Simulation summary

When Li4NbFe3O12 (space group P2) is calculated with PBEsol (remark: not the ground state), the largest spin moment on one atom is 2.135 μB.
We ran HSE06 on MgCr5Te8 (space group F-43m) and found that its largest spin moment on one atom is 3.927 μB.
When the (0001) face of PuCl3 (plutonium trichloride) (space group P63/m) (d_slab = 8.3 Å) is calculated with PBEsol+U+SOC, the largest spin moment on one atom is 4.762 μB and the largest orbital moment on one atom, in size is 3.659 μB.
We ran rMGGAC on a substitutional Bi impurity at the S site (site 3 of 3) in CdS (cadmium sulphide) (space group R3m) (sublattice concentration 1/12) and found that its largest spin moment on one atom is 0.377 μB.
When Cs2Cu3SnF12 (monoclinic low-temperature phase, P21/c) is measured, the ordered moment is 0.52 μB (for Cu, 10 K, neutron powder diffraction). We ran rMS-RPBEl on Cs2Cu3SnF12 (space group R-3m) (remark: not the ground state) and found that its largest spin moment on one atom is 0.781 μB.
When LiTl2FeF6 (space group Fm-3m) is calculated with r2SCAN, the largest spin moment on one atom is 4.165 μB.
We ran HSE06 on NiTi2O5 (space group Cmcm) and found that its largest spin moment on one atom is 1.732 μB.
When the (10-10) surface of CsVMo2O8 (space group P-3m1) (9.8 Å film) is calculated with PBEsol, the largest spin moment on one atom is 0.558 μB.